[PW91] AuBe5-type HfNi₅, at 10 GPa: net magnetic moment = 0.08 μB/atom
[DFT-PBE] CrNbCSi (space group R3m), -2.4% biaxial strain in the (0001) plane: net magnetic moment = 0.12 μB/atom
[DFT (LDA)] Co2B (space group I4/mcm): net magnetic moment = 0.53 μB/atom; vs experiment: saturation moment per atom 0.5222 μB (single crystal, easy-axis spontaneous magnetization from Arrott-Belov plots)
[TPSS] manganese metatitanate-II, at 2 GPa: net magnetic moment = 0.00 μB/atom
[RPBE] B2 NiMn (space group Pm-3m, no. 221): net magnetic moment = 0.00 μB/atom
[DFT-PBEsol] Mn₃SnC (space group Pm-3m, no. 221): net magnetic moment = 0.60 μB/atom; vs experiment: saturation moment per atom 0.42 μB (perovskite, ferromagnetic, per Mn atom)
[DFT-r2SCAN] LuRu₅ (space group P6/mmm, no. 191): net magnetic moment = 0.80 μB/atom
[PW91] SbFeO₃ (space group R3c, no. 161), spins alternating (0001) planes: net magnetic moment = 0.00 μB/atom
[PBE+U] KFeGe₃O₈ (space group P-1, no. 2): net magnetic moment = 0.00 μB/atom
[DFT-HSE06] CdMnSe₂ (space group P3m1, no. 156): net magnetic moment = 1.25 μB/atom
[DFT-r2SCAN] ZrVN₂ (space group P-3m1, no. 164): net magnetic moment = 0.36 μB/atom
[PBE+D3(BJ)] MoBr3 (space group P63/mcm), +1.6% biaxial strain in the (10-10) plane, other dimensions held (remark: doubtful: the k-mesh, or the interpolation on it, may be too coarse): net magnetic moment = 0.54 μB/atom